DFT (r2SCAN) predicts that chalcopyrite copper gallium telluride has a highest piezoelectric coupling k² for thickness-longitudinal vibration of 0.2 %, a d33,max of 1.9 pC/N, a maximum longitudinal piezoelectric constant e33 of 0.14 C/m², a largest thin-film transverse piezoelectric coefficient e31,f of 0.12 C/m², a maximum piezoelectric voltage constant g33 of 15.6 mV m/N and a maximum energy harvesting figure of merit e31,f²/ε of 0.1 GPa.
r2SCAN+rVV10 predicts that orthorhombic Au₄In₃Sn (Pmm2) has a spin polarization P of the electric current (P < 0 for minority spin) of 0.00 %, a r.m.s. velocity on the Fermi surface of 11.30 10⁵ m/s, a minimum plasma energy ħω_p over all directions of 5.93 eV, a resistivity × mean free path (ρλ) of 12.4 10⁻¹⁶ Ω m², a ρλ figure of merit along the optimum axis of 10.9 10⁻¹⁶ Ω m² and a resistivity times electron mean free path along the axis where the product is largest of 16.4 10⁻¹⁶ Ω m².
optB86b-vdW predicts that SrCaPb (Pnma) has an average volume per atom of 34.9 Å3/atom. Measurements on SrCaPb (Pnma) find a volume of 35.84 Å³/atom (diffraction).
Meep, on r2SCAN gives orthorhombic SrCu₄Ag (Cmmm) a wire-grid polarizer extinction ratio at 248 nm of 13.0 dB and a wire-grid transmittance T at λ = 248 nm of 37 %.